## Rb₄I₃BrF₄ in Amm2, orthorhombic, uniaxial ε_[001] = +1.5%, ε⊥ = 0
MACE-MPA-0+D3(BJ) (machine-learned potential) results
strain energy: 1.123 meV/atom
stress along the uniaxial loading direction (positive for tension): 0.640 GPa

## CsTlHfF₆ in P312, trigonal
r2SCAN results
lowest zone-centre optic mode frequency (negative when imaginary): -33.76 cm⁻¹
orientationally averaged electronic relative permittivity εr,∞: 2.121
long-wavelength index of refraction (isotropic average): 1.456
linear birefringence (e-ray index minus o-ray index): -0.075

## AgMn2InTe4 in I-42m
MS0 results
volume: 32.1 Å³/atom

## Sc₃H₂FBr₃I₃ in Cm, monoclinic
LAK results
remark: doubtful: it includes the strain energy of another functional's geometry
heat of formation: -1.74 eV atom⁻¹

## 2H-carborundum
PET-MAD-S 1.6 (machine-learned potential) results
volume: 10.4 Å³/atom
experiment: volume 10.34 Å³/atom (diffraction)

## Ba₈Ni₃Pt in R3̄m, rhombohedral
HSE06 results
volume: 44.5 Å³/atom

## V₄Au₃ in P6/mmm, hexagonal
PET-OMat-S (machine-learned potential) results
G_Hill: 64.40 GPa
Young's modulus (Voigt–Reuss–Hill average): 168.5 GPa
C11: 233.5 GPa
C12: 124.7 GPa
C13: 87.40 GPa
C33: 251.0 GPa

## AuAgIn₂ in Pm, monoclinic
N12 results
D(E) averaged from about 0.2 eV below to about 0.2 eV above EF: 0.283 states/eV per atom
average electron speed at the Fermi level: 10.76 10⁵ m/s

## ScGaO3 in Pcca
r2SCAN results
orientationally averaged effective hole mass (harmonic average): 0.875 m_0

## Cd5S3Te2 in I-4m2
r2SCAN results
lowest zone-centre optic mode frequency (negative when imaginary): 28.14 cm⁻¹
average κL at 300 K: 3.618 W m⁻¹ K⁻¹
basal-plane (⊥ c) lattice thermal conductivity at T = 300 K: 4.123 W m⁻¹ K⁻¹
isotropic average of the lattice thermal conductivity tensor at 300 K in the absence of isotopic disorder: 3.679 W m⁻¹ K⁻¹

## TaMnFeSn in F-43m
SCAN results
effective mass of electrons: 4.98 m_0

## RbCdYBr₆ in P312, trigonal
HSE06 results
heat of formation: -1.78 eV atom⁻¹

## CsSiS₃ in P1̄, triclinic, +0.75% [100] uniaxial strain
r²SCAN0 results
calculated band-gap energy: 4.22 eV

## barium metaniobate in P4/mmm, tetragonal
LC-ωPBE results
calculated direct band gap: 8.420 eV
experiment: BaNb2O6 (C2221): band gap 3.77 eV (powder, diffuse reflectance)

## ZrNb₂Mo₃ in P4/mmm, tetragonal
PET-OMAD-S (machine-learned potential) results
C44: 29.12 GPa
isotropic Poisson ratio (VRH): 0.390
polycrystalline longitudinal elastic wave velocity vl: 4.965 km s⁻¹
polycrystalline shear wave velocity: 2.110 km s⁻¹
Debye temperature (elastic): 277.1 K

## Fr₃LaF₆ in I4/m, tetragonal
r2SCAN results
density: 5.756 g/cm^3
avg. NN distance rNN: 2.549 Å
a-axis length: 7.107 Å
unit-cell edge length c: 10.53 Å
avg. NN distance at the La site (6 neighbors): 2.328 Å